Simulation summary

## Sn2Si7C (R3m, No. 160), -0.75% biaxial strain in the (0001) plane
r2SCAN+SOC results
theoretical band gap: 0.0 eV

## Sc3Pb (P6_3/mmc, No. 194)
PET-OMat-S (machine-learned potential) results
V/N: 24 Å3/atom

## CdYAsSe (R3m)
TPSS results
V/N: 32 Å3/atom

## Ti3Te5Se (R3, No. 146)
rVV10 results
wavenumber of the lowest-lying optical phonon at the Brillouin zone centre (negative if imaginary): 84.99 cm^-1

## Mg2CdHgSSe3 (Amm2)
MACE-MPA-0 (machine-learned potential) results
transverse elastic wave velocity in the polycrystal: 1.827 km/s
θD from elastic constants: 201.4 K

## CaB2HfO6 (R-3c, No. 167), -1.2% biaxial strain in the (0001) plane
DFT (PBEsol) results
V/N: 11 Å3/atom

## MgCdHg2Se4 (I-42m, No. 121)
PET-OMAD-S+D3(BJ) (machine-learned potential) results
V/N: 27 Å3/atom

## GaBP2 (P3m1), +1% uniaxial strain along [1-100]
hybrid DFT (HSE06) results
theoretical band gap: 1.0 eV

## Ga4AlN4As (Imm2, No. 44)
DFT (r2SCAN) results
density of states within about 0.2 eV of the Fermi energy: 0.064 states/eV per atom

## Ba3S2Se (P-3m1, No. 164)
PET-OMat-S (machine-learned potential) results
bulk modulus K: 39 GPa

## InSe (C2/m, No. 12), +0.75% biaxial strain in the (100) plane
HSE06+D3 results
remark: without LO-TO splitting
maximum zone-center phonon frequency (no LO-TO splitting): 227 cm^-1
lab value: unstrained InSe (gamma (layered), R3m): highest zone-centre phonon 227 cm⁻¹ (Raman)

## Ti4VCo (P4/mmm)
HSEsol results
V/N: 14 Å3/atom

## YPSe4 (P-1, No. 2)
MACE-MPA-0+D3(BJ) (machine-learned potential) results
formation energy per atom: -0.9 eV/atom

## La3AuGa2 (P4/mmm), -2.25% biaxial strain in the (001) plane
hybrid DFT (HSE06) results
V/N: 27 Å3/atom

## TaAu5 (C2/m, No. 12), +1.5% biaxial strain in the (001) plane
CHGNet 0.3.0 (machine-learned potential) results
remark: doubtful: it relaxed to a cell whose proportions differ from the given one's by over 8%
V/N: 18 Å3/atom

## YHTeSe (Pm, No. 6)
rMGGAC results
theoretical minimum direct energy gap: 2.025 eV

## eta-Ti3N2, at 10 GPa
GFN1-xTB (tight binding) results
remark: without LO-TO splitting
maximum zone-center phonon frequency (no LO-TO splitting): 446 cm^-1

## SrAl2S2Se2 (Cccm, No. 66)
DFT (PBEsol) results
static dielectric constant: 9

## Ba2NF (R-3m, No. 166)
BLYP results
formation energy per atom: -2.1 eV/atom

## SrSi2-type BaSi2, +2% biaxial strain in the (111) plane
HISS results
V/N: 26 Å3/atom
lab value: unstrained BaSi2 (P-3m1): volume 25.20 Å³/atom (diffraction)

## ZnIn4Sb4S (R3m, No. 160)
PET-OMat-S (machine-learned potential) results
wavenumber of the lowest-lying optical phonon at the Brillouin zone centre (negative if imaginary): -35.05 cm^-1

## ScHfMo4 (F-43m, No. 216), at 2.5 GPa
PET-OMat-S (machine-learned potential) results
wavenumber of the lowest-lying optical phonon at the Brillouin zone centre (negative if imaginary): 134.8 cm^-1

## In2SrCl2Br2 (C2/m, No. 12)
rVV10 results
θD from elastic constants: 110.9 K

## VIr2Rh (P4/mmm, No. 123), -1% biaxial strain in the (110) plane
BEEF-vdW results
density of states within about 0.2 eV of the Fermi energy: 0.566 states/eV per atom
average Fermi velocity: 4.760 10⁵ m/s
energy difference ΔE with respect to the unstrained lattice: 5.844 meV per atom
average in-plane normal stress (+ tensile, − compressive): -6.619 GPa

## cubic CaGeO3 perovskite
DFT (r2SCAN) results
V/N: 10 Å3/atom
lab value: CaGeO3 (Pnma): volume 10.32 Å³/atom (diffraction)

## Sr4SeS3 (Cmmm, No. 65)
hybrid DFT (HSE06) results
theoretical band gap: 3.3 eV

## Li2Mg2TlGaO6 (C2, No. 5), +0.75% biaxial strain in the (001) plane
DFT (PBEsol) results
remark: without LO-TO splitting
maximum zone-center phonon frequency (no LO-TO splitting): 566 cm^-1

## YAuSi (P6_3mc, No. 186)
DFT (PBEsol) results
V/N: 20 Å3/atom
lab value: volume 20.03 Å³/atom (diffraction)

## O (P4_2/mnm, No. 136), at 1.5 GPa
rVV10 results
remark: doubtful: two programs disagree under rVV10
wavenumber of the lowest-lying optical phonon at the Brillouin zone centre (negative if imaginary): -30.27 cm^-1

## TaPd4 (I4/m)
MACE-MPA-0 (machine-learned potential) results
Hill shear modulus: 68.41 GPa
Hill-averaged Young's modulus: 183.3 GPa
elastic stiffness constant C11: 254.4 GPa
elastic stiffness constant C12: 131.0 GPa
elastic stiffness constant C13: 175.8 GPa
elastic stiffness constant C33: 252.4 GPa

## ZrS2 (P6_3mc, No. 186), -1.5% biaxial strain in the (0001) plane
BEEF-vdW results
energy difference ΔE with respect to the unstrained lattice: 5.273 meV per atom
average in-plane normal stress (+ tensile, − compressive): -2.241 GPa

## Sr2ZnCdO2S2 (Cm, No. 8)
r2SCAN+D3(BJ) results
hole effective mass (harmonic mean over directions): 0.584 m₀